Computed values

* orthorhombic Gd₂TeSe₂ (No. 71): r²SCAN+rVV10 ΔHf -1.96 eV atom⁻¹
* CaBiWO4(AsO4) (I-4): r²SCAN, harmonic r2SCAN frequency of the lowest optical mode at Γ (negative values denote imaginary frequencies) 64 cm-1, r2SCAN frequency of the highest-lying Γ phonon before the LO-TO correction 914 cm-1, softest cell-doubling zone-boundary phonon in r2SCAN (imaginary frequencies given as negative) -56 cm-1, max. imag. phonon freq. (r2SCAN, listed as negative, 0 if none) -56 cm-1, maximum phonon frequency (r2SCAN) 915 cm-1
* Li6BiH2I (P63/mmc): r²SCAN+rVV10 total magnetic moment per atom 0.00 μB/atom
* monoclinic PbLu₂Te₄ (No. 12): r²SCAN+rVV10 calculated energy band gap 1.63 eV
* Mg3CdS4 (Pmn21), compare: mixture: RPBE volume calculated with the RPBE functional 24.59 Å³/atom, ΔEf (RPBE) -1.207 eV atom⁻¹
* MgReH9 (P-6): r2SCAN total magnetic moment per atom 0.00 μB/atom
* L10 TiRh: PBE mass density 8.35 g cm⁻³, energy above the lowest-energy combination of other phases 8 meV atom⁻¹, cohesive energy (E_coh) 6.24 eV atom⁻¹, N(EF) 1.35 per eV per atom; vs measured: TiRh (phase not stated): density = 8.31 g/cm³
* Cs9GdTe6 (I-4): PBE ΔHf -1.08 eV atom⁻¹
* beta-gallium(III) selenide (No. 9): r²SCAN+D3 mean atomic volume 24.6 Å³/atom; vs measured: volume = 24.56 Å³/atom (diffraction)
* Sr5Sn3 (I4/mcm): r2SCAN total magnetic moment per atom 0.00 μB/atom
* orthorhombic La₂GaGe₂ (No. 38): LDA total magnetic moment per atom 0.00 μB/atom
* rhombohedral YPtCl₇ (No. 146): r²SCAN+D4 calculated monolayer Eg,dir − Eg 0.00 eV, single-layer E_vac − E_VBM (E_vac − EF for a metal) 7.88 eV, vacuum level difference across the freestanding monolayer 1.15 eV, calculated bulk-to-monolayer band-gap widening -0.04 eV, isolated-layer net areal moment density m/A 0 μB per nm²
* monoclinic NbCl₄ (niobium tetrachloride) (No. 12): PBE mean atomic volume 31.6 Å³/atom
* tetragonal La₂MnO₄ (No. 139): r2SCAN mean atomic volume 14.1 Å³/atom
* monoclinic C₂O₂N₂S₂ (No. 15): r²SCAN+D4 mean atomic volume 14.2 Å³/atom
* rhombohedral LaSb₅O₁₂ (No. 166): r2SCAN mean atomic volume 14.2 Å³/atom; vs measured: volume = 13.96 Å³/atom (293 K, diffraction)
* rhombohedral CaPt₅Sn (No. 166): r2SCAN mass density 14.69 g cm⁻³, energy above the lowest-energy combination of other phases 86 meV atom⁻¹, cohesive energy (E_coh) 5.40 eV atom⁻¹, N(EF) 0.78 per eV per atom
* tetragonal RbAlTiO₄ (No. 82): r2SCAN ΔHf -3.05 eV atom⁻¹
* tetragonal Fe₃B (triiron boride) (No. 121): PBE mass density 7.71 g cm⁻³, energy above the lowest-energy combination of other phases 23 meV atom⁻¹, cohesive energy (E_coh) 5.46 eV atom⁻¹, N(EF) 0.64 per eV per atom; vs measured: Fe3B (tetragonal, I-4): density = 7.3 g/cm³ (theoretical density)
* tetragonal FeO₂ (iron dioxide) (No. 141): r²SCAN+U mass density 4.16 g cm⁻³
* CaFe2O4 (Pnma): r²SCAN+U mass density 4.80 g cm⁻³, energy above the lowest-energy combination of other phases -8 meV atom⁻¹; vs measured: density = 4.68 g/cm³
* TiVSn (I4mm): r2SCAN maximum local moment m_max 1.51 Bohr magnetons, μ_0M_s 0.23 T, magnitude of the spin polarisation of the Fermi-level density of states 96 %, energy by which FM order is favored over the best competing order 56 meV per magnetic atom
* trigonal LuHfO₂N (No. 156): HSE06 ΔHf -2.83 eV atom⁻¹
* orthorhombic NiO₂ (nickel dioxide) (No. 58): r2SCAN ΔHf -0.86 eV atom⁻¹